First-principles data

revPBE run on cadmium antimonide (Pbca) finished: K0 = 35 GPa
r2SCAN+D4 run on inverse spinel ferroferric oxide finished: average volume per atom = 10.6 Å³/atom [experiment: volume 10.57 Å³/atom (diffraction)]
HSE06, corrected for spin-orbit coupling run on PbCl2-type thorium(IV) sulfide finished: formation energy = -2.23 eV atom⁻¹ [experiment: formation enthalpy -626.3 kJ/mol (298 K)]
DFT (PBE) run on C14 Mn2Hf (P63/mmc) finished: Hf spin magnetic moment ms = 0.11 Bohr magnetons, Mn spin magnetic moment ms = 1.13 Bohr magnetons
BLYP run on boron subphosphide (R-3m) finished: formation energy = -0.31 eV atom⁻¹ [experiment: formation enthalpy -129.7 kJ/mol, or -0.19204 eV/atom (298 K, from white phosphorus; uncertainty up to 25 kcal/mol; assumed Debye temperature used, vapour equilibrium)]
DFT-LDA run on Hg3AsS4Br (P63mc) finished: calculated energy band gap = 1.31 eV [experiment: optical gap 2.43 eV (taken as an indirect gap, at room temperature, from a Tauc plot of absorption, on a single crystal)]
B3LYP run on tantalum metal (Im-3m) finished: average volume per atom = 18.5 Å³/atom [experiment: volume 18.01 Å³/atom (diffraction)]
BEEF-vdW run on triclinic ruthenium tetraphosphide finished: cell length a = 4.755 Å, cell parameter along the b axis = 7.211 Å, cell parameter along the c axis = 7.593 Å, lattice angle α = 111.11 degrees, β = 90.36 degrees, lattice angle γ = 100.46 degrees [experiment: a = 4.713 Å (diffraction, on the paper's own axes)]
r2SCAN+U+rVV10 with independent particles and G0W0's gap, at 589 nm run on CdCl2-type cobalt(II) chloride, cell and atomic positions from r²SCAN+U+rVV10 finished: optical index n = 1.99, double refraction = 0.0809 [experiment: refractive index 1.51 (at 630 nm)]
vdW-DF2 run on kyawthuite (BiSbO4) (C2/c) finished: calculated smallest direct gap = 2.02 eV
DFT-LDA run on strontium azide (Fddd) finished: static dielectric constant = 6.1 [experiment: static permittivity 8.3]
vdW-DF2 run on orthorhombic holmium cobaltite finished: average volume per atom = 11.1 Å³/atom [experiment: volume 10.27 Å³/atom (diffraction)]
r2SCANh run on LuCo3B2 (P6/mmm) finished: Co spin magnetic moment ms = 1.16 Bohr magnetons
optB86b-vdW run on eulytite (bismuth orthosilicate) finished: cell length a = 10.312 Å [experiment: a = 10.278 Å (diffraction)]
SCAN run on YAB (yttrium aluminum borate) (R32) finished: average volume per atom = 8.9 Å³/atom [experiment: volume 9.03 Å³/atom (diffraction)]
r2SCANh run on orthorhombic copper germanate (Pmma) finished: calculated energy band gap = 3.35 eV [experiment: optical gap 3.5 eV (roughly, at an unstated temperature, from the absorption edge)]